formula	symmetry	system	functional	remark	result	measured
Cd3Hg5S6Se2	P3m1	-	DFT-HSE06	-	computed bandgap energy 0.45 eV	-
As4MgO8	P-1	-	OFR2	-	electron band mass 0.92 m_e	-
Al2P2SSe5	Cm	-	rVV10	-	maximum phonon frequency at Γ (simulation cell) 444.1 cm^-1; mixing enthalpy with respect to C2/m AlPSe3 and C2/m AlPS3 34.99 meV per atom	-
CuAlF5	Immm	-	DFT-HSE06	without LO-TO splitting	highest-frequency Γ mode without LO–TO splitting 699 cm^-1	-
LaNiO2	P4/mmm	-	PET-OMat-S (machine-learned potential)	-	V/N 13.4 Å³/atom	-
ordered W0.25Mo0.75Se2	P-6m2	-	optB86b-vdW	-	V/N 20.5 Å³/atom	-
ordered Ga0.4Al0.6N	Imm2	pressure: 15 GPa	PET-OMat-S (machine-learned potential)	-	V/N 10.3 Å³/atom	-
Ag3O4Sb	P-43n	-	DFT-PBEsol	-	N(E) within ~0.4 eV of EF 0.400 states/eV per atom	-
As2InZn	P2/m	-	DFT-r2SCAN	-	N(E) within ~0.2 eV of EF 0.376 states/eV per atom; mean Fermi velocity ⟨vF⟩ 8.073 10⁵ m/s; orientationally averaged unscreened plasma frequency 6.383 eV; product of resistivity and electron mean free path, averaged over directions 12.39 10⁻¹⁶ Ω m²	-
CrAs2	P-6m2	-	PET-OMat-S+D3(BJ) (machine-learned potential)	-	bulk elastic modulus 87 GPa	-
Cs2ZrBr6	P-3m1	-	WC	doubtful	electron band mass 1.94 m_e	-
monoclinic O3W	P21/c	-	PET-MAD-S 1.6 (machine-learned potential)	-	V/N 13.5 Å³/atom	volume 13.22 Å³/atom (diffraction)
In2Se	P-3m1	-	HSEsol	-	lowest zone-centre optic mode frequency (negative when imaginary) 85.59 cm^-1	-
Zn2SiO4	Cmmm	-	MACE-MPA-0 (machine-learned potential)	-	V/N 10.1 Å³/atom	Zn2SiO4 (R-3): volume 12.42 Å³/atom (diffraction)
AlCaCoSr	Cm	-	HSE12	-	N(E) within ~0.4 eV of EF 0.582 states/eV per atom	-
Ge7Si3Sn2	P3m1	strained +3% in shear between [1-100] and [11-20]	DFT-r2SCAN	-	average distance from each atom to its closest neighbor 2.451 Å; distance from silicon to the closest atom in its first coordination shell 2.362 Å; distance from silicon to the furthest atom in its first coordination sphere 2.546 Å	-
MgHg3S2Se2	R3m	on the lattice of MgCd3S2Se2	DFT-r2SCAN	-	average distance from each atom to its closest neighbor 2.562 Å; mean distance between the mercury site and the 4 closest atoms 2.603 Å	-
ordered Ge0.25Si0.75	P-6m2	-	DFT-r2SCAN	-	lowest zone-centre optic mode frequency (negative when imaginary) 73.68 cm^-1; average κL at 300 K 75.33 W/(m·K); lattice thermal conductivity perpendicular to the c axis at 300 K 89.02 W/(m·K); κL,c(300 K) 47.96 W/(m·K); average lattice thermal conductivity of the isotopically pure crystal at 300 K 86.38 W/(m·K)	Ge0.25Si0.75 (alloy, amorphous): thermal conductivity 0.76 W/(m K) (film, differential 3-omega), thermal conductivity 0.76 W/(m K) (298 K, cross-plane, sputtered film), thermal conductivity 0.76 W/(m K) (298 K, sputtered film, out-of-plane)
BaAs2B2O7	R32	-	DFT-PBEsol	-	θD from elastic constants 427.8 K	-
LaRhGe	P-6m2	on the lattice of LaNiGe	HISS+SOC	-	N(E) within ~0.2 eV of EF 0.683 states/eV per atom; mean Fermi velocity ⟨vF⟩ 4.341 10⁵ m/s	-
HfS4Se6Sn4	P3m1	-	DFT (LDA)	-	directionally averaged hole effective mass (harmonic mean) 0.601 m_e	-
As3Ga3InP	Amm2	-	DFT-r2SCAN	without LO-TO splitting	highest-frequency Γ mode without LO–TO splitting 314 cm^-1	-
Ag2GaAl2	P-3m1	-	DFT-HSE06	without LO-TO splitting	highest-frequency Γ mode without LO–TO splitting 283 cm^-1	-
Al6BaPt	P4/mmm	-	BLYP	-	computed bandgap energy 0.00 eV	-